Computed values

Q: What does GGA-PBE give for O3SnSr (No. 74) (+0.75% biaxial strain parallel to (001))?
A: The volume is 13.8 Å³ per atom.
Experiment gives unstrained O3SnSr (Pnma) a volume of 13.07 Å³/atom (diffraction).

Q: What does PET-OMat-S (machine-learned potential) give for InIr4Zr (No. 216)?
A: The volume is 17.2 Å³ per atom.

Task: estimate the GGA-PBEsol result for Cd3Mg2Te5 (No. 160) (+1% [0001] uniaxial strain).
Answer: volume 34.0 Å³ per atom

Q: What does PW91 give for CuGaAsBr (I212121) (-2.25% uniaxial strain along [100])?
A: The volume is 25.0 Å³ per atom.

Q: What does MACE-MPA-0 (machine-learned potential) give for SSeZn2 (No. 156)?
A: The volume is 22.0 Å³ per atom.

Task: estimate the MACE-MPA-0+D3(BJ) (machine-learned potential) result for Mo2O11V2 (No. 166).
Answer: volume 15.3 Å³ per atom

Q: What does GFN1-xTB (tight binding) give for STi (No. 187) (-1% [0001] uniaxial strain)?
A: The volume is 15.6 Å³ per atom.
Experimentally, unstrained STi (R-3m) has a volume of 14.86 Å³/atom (diffraction).

Q: What does PET-OMat-S (machine-learned potential) give for Fe2Ni (No. 164)?
A: The volume is 11.5 Å³ per atom.

Q: What does GGA-PBE give for CdO3Si (No. 167)?
A: The volume is 9.5 Å³ per atom.
In experiments on CdO3Si (P21/c), the volume is 12.62 Å³/atom (293 K, diffraction).

Q: What does SevenNet-l3i5 (machine-learned potential) give for O8Si3Ti (No. 156) (+3% biaxial strain parallel to (10-10))?
A: The volume is 19.5 Å³ per atom.

Task: estimate the GGA-PBEsol result for WGe (P213).
Answer: volume 15.2 Å³ per atom

Q: What does GGA-PBE give for BiCsF6 (No. 148) (+1% biaxial strain parallel to (0001))?
A: The volume is 21.1 Å³ per atom.
Experimentally, unstrained BiCsF6 (R-3) has a volume of 18.78 Å³/atom (diffraction).